DFT results

1. CdCu2Si3Se8 (C2): r2SCAN bulk modulus 39 GPa
2. BaY4Au4 intermetallic (Immm), (010) surface: r2SCAN specific surface energy 0.48 J/m²
3. WCuRbCs2SeS4 (P21/m): PBEsol elastic shear modulus 5 GPa, E 13 GPa
4. HfTi3O8 (P-1): r²SCAN+rVV10 heat of formation -3.46 eV atom⁻¹
5. lithium magnesium rhodium fluoride (LiMg4RhF12) (I41md), (101) surface: r2SCAN (remark: may be polar) specific surface energy 0.84 J/m²
6. Ag3SiO4 (P-43n): r2SCAN elastic shear modulus 22 GPa, E 63 GPa
7. MoPt3 intermetallic (Pmmn): r2SCAN elastic shear modulus 104 GPa, E 279 GPa
8. KAsF6 (R-3): r2SCAN mean atomic volume 13.8 Å^3/atom; vs measured: volume = 14.17 Å³/atom (291 K, diffraction)
9. hexagonal SnFe(30-31) slab: r2SCAN specific surface energy 1.11 J/m²
10. KCs2B6O10Br (Cm): HSE06 computed Eg^dir 6.51 eV, computed energy gap including spin-orbit interaction 6.37 eV
11. cadmium gallium tantalum nitride (Cd2GaTaN4) (I-4): r2SCAN heat of formation -0.48 eV atom⁻¹
12. Sn4ZrGaInO13(100) slab (C2/m): r2SCAN specific surface energy 1.12 J/m²